Formula, Space group, System, expt., Theory, B_0 [GPa]
HfWO5, Pmn21, -, -, MACE-MPA-0 (machine-learned potential), 173
ordered GaP₀.₅As₀.₂₅Sb₀.₂₅, No. 160, -, -, PBE, 61
AsBrHgSr, No. 25, -, -, PBE, 19
Al₉Co₂K, No. 191, -, -, MACE-MPA-0 (machine-learned potential), 71
AlGaNP, No. 25, -, -, PBEsol, 121
CrLi₄MoO₈, No. 38, -, -, MACE-MPA-0 (machine-learned potential), 49
GaInN₃Sc, No. 44, -, -, PBEsol, 153
AuCs₂H₆Pt, No. 225, -, -, SevenNet-l3i5 (machine-learned potential), 15
ordered ZnSe₀.₂₅Te₀.₇₅, No. 160, -, -, PET-MAD-S 1.6 (machine-learned potential), 50
AlB2-type hafnium diboride, -, -, "bulk modulus 282 GPa (powder, radial X-ray diffraction under pressure)", r2SCAN, 262
PtSe, No. 225, -, -, PET-OMAD-S (machine-learned potential), 143
nickel, No. 225, -, bulk modulus 186 GPa (isothermal), rev-vdW-DF2, 208
AuIn, No. 123, initialized in the P4/mmm phase, -, PBEsol, 104
C40 chromium disilicide, -, -, bulk modulus 172 GPa (single crystal), PBEsol, 211
Ba₂O₆TaTi, No. 123, -, -, PBE, 164
Cu2GaAlO4, P-3m1, -, -, PBE, 159
HfSn2N4, Pm, -, -, PET-OMat-S (machine-learned potential), 91
Ba2Pd4PAs3, P4mm, -, -, PET-OMat-S (machine-learned potential), 59
CoLa₂NiS₆, No. 148, -, -, MACE-MPA-0 (machine-learned potential), 97
ordered Sn₀.₁Si₀.₄Ge₀.₅, No. 82, -, -, PET-MAD-S 1.6 (machine-learned potential), 72
Br₂KTl, No. 164, -, -, LDA, 23
C₅NbTa₂Ti₂, No. 44, -, -, PET-OMAD-S (machine-learned potential), 269
GeHfMg₂O₆, No. 146, -, -, SevenNet-0 (machine-learned potential), 147
CSiTaZr, No. 160, -, -, SevenNet-l3i5 (machine-learned potential), 173